| Compound | Space group | System | Functional | Remark | Result | experimental value |
|---|---|---|---|---|---|---|
| intermetallic Ca3La3Sn2 | #47 | -4.5% biaxial strain in the (001) plane | DFT-PBEsol | - | electronic density of states near the Fermi level (within about 0.2 eV) 0.987 states/eV per atom; strain energy Es 37.62 meV/atom; mean biaxial stress (tension positive) -4.538 GPa | - |
| rubidium iridium fluoride (Rb2IrF6) | #164 | - | DFT-PBE | - | electronic density of states near the Fermi level (within about 0.2 eV) 0.806 states/eV per atom; spin polarisation in the vicinity of the Fermi level -99.55 %; maximum site-projected spin moment 0.492 μB | - |
| ordered PbS0.5Se0.5 | #227 | - | GLLB-SC | - | electron effective mass 0.16 m_e | - |
| HfZr2N3 | P21/m | - | DFT-PBE | - | mass per unit volume 9.326 g/cm³; average distance from each atom to its closest neighbor 2.265 angstrom; unit-cell parameter a 5.613 angstrom; b-axis length 3.226 angstrom; length of lattice vector c 7.923 angstrom; interaxial angle β in the conventional cell 90.12 ° | - |
| LiNb4O5F | P4/mmm | - | SevenNet-l3i5 (machine-learned potential) | - | elastic stiffness coefficient c44 13.60 GPa; isotropic Poisson ratio (VRH) 0.362 | - |
| RuCo2Ni | P4/mmm | - | PET-OMat-S (machine-learned potential) | not the ground state | lowest optical phonon frequency at Γ (imaginary shown as negative) 140.7 1/cm | - |
| magnesium beryllium arsenide (MgBe2As2) | #164 | - | DFT-r2SCAN | without LO-TO splitting | highest-frequency Γ mode without LO–TO splitting 486 1/cm | - |
| Ge1 Si1 Ta1 Ti1 | #59 | - | revPBE | - | electronic density of states near the Fermi level (within about 0.2 eV) 0.459 states/eV per atom | - |
| O5 Pd1 Se2 | #15 | -3% biaxial strain in the (010) plane, other dimensions held | HSE06@PBE | - | calculated direct band gap 2.402 eV | - |
| PbGe7 | P3m1 | +1% uniaxial strain along [0001] | DFT-PBE | - | unit-cell parameter a 4.161 angstrom; length of lattice vector c 13.99 angstrom; mass per unit volume 5.663 g/cm³; average distance from each atom to its closest neighbor 2.544 angstrom; shortest Pb–neighbor distance in the first coordination shell 2.680 angstrom; maximum first-shell bond length around lead 2.774 angstrom | - |
| Td-tungsten telluride | - | +1% uniaxial strain along [010] | r²SCAN+D3(BJ) | - | maximum first-shell bond length around tungsten 2.859 angstrom; average lateral strain -0.290 % | - |
| ordered Sn0.125Si0.375Ge0.5 | #156 | +1% biaxial strain in the (11-20) plane, other dimensions held | DFT-PBEsol | - | average distance from each atom to its closest neighbor 2.444 angstrom; shortest Sn–neighbor distance in the first coordination shell 2.533 angstrom; maximum first-shell bond length around tin 2.606 angstrom | - |
| intermetallic Ag3Bi | #221 | - | DFT-PBE | - | electronic density of states near the Fermi level (within about 0.2 eV) 0.294 states/eV per atom; mean magnitude of the group velocity on the Fermi surface 11.01 10⁵ m/s | - |
| La2CH2 | I-4m2 | at 6 GPa | DFT-r2SCAN | - | atomic volume 22.2 Å3/atom | - |
| MgZnSn2O6 | R3 | - | r²SCAN+rVV10 | - | electron effective mass 0.27 m_e | - |
| Ga3AlP3As | Cm | +3% biaxial strain in the (001) plane, other dimensions held | PBE+D3(BJ) | - | electron effective mass 0.08 m_e | - |
| Cd3S2Se | P31m | - | DFT-r2SCAN | doubtful: it includes the strain energy of another functional's geometry | heat of formation -0.77 eV atom⁻¹ | - |
| HfTi2N3 | P-3m1 | -1.6% biaxial strain in the (11-20) plane | optB88-vdW | doubtful: the k-mesh, or the interpolation on it, may be too coarse | electronic density of states near the Fermi level (within about 0.2 eV) 0.346 states/eV per atom | - |
| NbS2 (niobium disulphide) | - | sheet, +1% biaxial strain in its plane | DFT-PBE | without LO-TO splitting | highest-frequency Γ mode without LO–TO splitting 373 1/cm | - |
| lithium niobium bismuth oxide (Li2NbBiO6) | #146 | - | HSE06@PBE | - | calculated band gap 3.02 eV | - |
| HgSe (mercuric selenide) | #63 | - | rev-vdW-DF2 | - | atomic volume 25.1 Å3/atom | HgSe (F-43m): volume 28.07 Å³/atom (diffraction) |
| strontium barium titanium oxide (SrBaTi2O6) | #123 | - | DFT-PBEsol | - | heat of formation -3.24 eV atom⁻¹ | - |
| hexagonal-diamond germanium | #194 | - | AM05 | doubtful | G_VRH 46.56 GPa; VRH-averaged elastic modulus E 112.9 GPa; elastic stiffness coefficient c11 137.4 GPa; elastic stiffness coefficient c12 36.47 GPa; elastic stiffness coefficient c13 23.33 GPa; elastic stiffness coefficient c33 148.2 GPa | Ge (Fd-3m): shear modulus 54.8 GPa, Young's modulus 133 GPa (single crystal, 298 K, whisker, along its axis) |
| CdI2-type platinum diselenide | - | - | MACE-MPA-0 (machine-learned potential) | doubtful: it includes the strain energy of another functional's geometry | heat of formation -0.35 eV atom⁻¹ | - |
| MgCd5S6 | P31m | +1% uniaxial strain along [0001] | GLLB-SC | - | electron effective mass 0.21 m_e | - |
| alpha-quartz-type FePO4 | P3121 | -1.5% biaxial strain in the (11-20) plane | DFT-PBEsol | not the ground state | maximum site-projected spin moment 3.960 μB; strain energy Es 1.457 meV/atom; mean biaxial stress (tension positive) -0.765 GPa | FePO4 (Pnma): ordered moment 4.15 μB (for Fe, at 2 K, by neutron diffraction, on a powder) |
| layered α-lithium aluminum oxide | - | +1% uniaxial strain along [0001], other dimensions held | DFT-PBEsol | - | strain energy Es 0.482 meV/atom; uniaxial stress (tension positive) 2.535 GPa | - |
| FeSe (iron(II) selenide) | - | sheet, -2% biaxial strain in its plane | DFT-PBEsol | doubtful | work function Φ 4.31 eV | - |
| intermetallic AgCuIn4 | #97 | -2% biaxial strain in the (110) plane | DFT-PBEsol | - | atomic volume 20.1 Å3/atom | - |
| Al3 As2 Sb1 | #8 | +3% biaxial strain in the (001) plane, other dimensions held | DFT-r2SCAN | doubtful | electron effective mass 0.37 m_e | - |
| orthorhombic zinc germanium nitride | #33 | - | DFT-PBE | - | lowest optical phonon frequency at Γ (imaginary shown as negative) 125.2 1/cm; mean clamped-ion dielectric constant 6.158; long-wavelength index of refraction (isotropic average) 2.482 | ZnGeN2 (Pna21): refractive index 2.46 (film, at 632.8 nm, along c, ellipsometry) |
| intermetallic RhCo2 | #164 | +1% biaxial strain in the (0001) plane | SevenNet-l3i5 (machine-learned potential) | - | strain energy Es 1.465 meV/atom; mean biaxial stress (tension positive) 1.834 GPa | - |